Computed values

According to GGA-PBEsol, beta-trisilicon tetranitride [P6_3/m, No. 176] ((0001)-plane biaxial strain: -2.4%) has a minimum optical phonon frequency ω_min at the Γ point (imaginary modes negative) of 154.3 cm⁻¹.
Experiment gives FePt (P4/mmm) a formation enthalpy of -45.9 kJ/mol (give or take 0.02). According to PET-OMat-S (machine-learned potential), iron platinum [Pm-3m, No. 221] (remark: not the ground state) has a ΔH_f of -0.06 eV atom⁻¹.
At the TPSS level, In3Na5O4 [C2/m, No. 12] shows an electronic DOS in a window of about ±0.4 eV centered on the Fermi energy of 0.225 states/eV per atom.
At the PET-OMat-S (machine-learned potential) level, Mn2Fe2CoNi3 [P4mm, No. 99] shows a bulk modulus of 119 GPa.
According to MACE-MPA-0 (machine-learned potential), InAl3C3 [P-6m2] (+1.5% uniaxial strain along [1-100]) has a cell volume per atom of 13.7 Å³ per atom.
At the GW (G0W0@PBE) level, ZrSiC2 [R3m, No. 160] shows a calculated VBM–CBM gap of 1.37 eV.
According to GGA-PBE, ordered Cd0.625Zn0.375Te [Cm, No. 8] has a ΔH_f of -0.45 eV atom⁻¹.
In the lab, Be (P63/mmc) shows a density of 1.82 g/cm³ (hexagonal, 293 K) and a = 2.29, c = 3.61 Å (α, hcp (A3)). At the r²SCAN level, beryllium [P6_3/mmc, No. 194] shows a density of 1.889 g/cm^3, an average nearest-neighbor distance of 2.210 Å, an a-axis length of 2.267 Å, a lattice constant c of 3.561 Å and a d_min(Be–any atom) of 2.210 Å.
At the GGA-PBEsol level, anti-Ruddlesden-Popper Sr4Sb2O shows an electron effective mass of 0.20 m₀.
According to r²SCAN, Fe2CoPd [P4/mmm, No. 123] has an electronic DOS in a window of about ±0.2 eV centered on the Fermi energy of 0.398 states/eV per atom, a mean carrier speed at the Fermi energy of 5.212 10⁵ m/s, a spin polarization ratio near the Fermi energy of -40.94 % and a largest local magnetic moment (spin contribution) of 3.178 Bohr magnetons.
Experiment gives TaC (Fm-3m) a volume of 11.04 Å³/atom (diffraction). At the LAK level, rock-salt TaC [Fm-3m] shows a cell volume per atom of 11.3 Å³ per atom.
According to PET-OMAD-S (machine-learned potential), MoWO5 [Amm2] has a cell volume per atom of 13.1 Å³ per atom.